Task: estimate the vdW-DF-cx result for tetragonal barium dioxide (I4/mmm) (+2% biaxial strain in the (110) plane).
Answer: energy relative to the unstrained cell 6.227 meV/atom and mean in-plane stress, positive in tension 2.844 GPa

Task: estimate the PBE result for SnS2 (Fd-3m) (remark: without LO-TO splitting).
Answer: highest zone-center phonon 302 cm⁻¹
Measurements on SnS2 (P-3m1) find a highest zone-centre phonon of 339 cm⁻¹ (single crystal, room-temperature far-infrared reflectivity).

Task: estimate the MACE-MPA-0 (machine-learned potential) result for Li2PbO3 (Cmc21).
Answer: formation energy -1.5 eV per atom

Q: What does PET-MAD-S 1.6 (machine-learned potential) give for In8P5Sb3 (Pm)?
A: The formation energy is -0.3 eV per atom.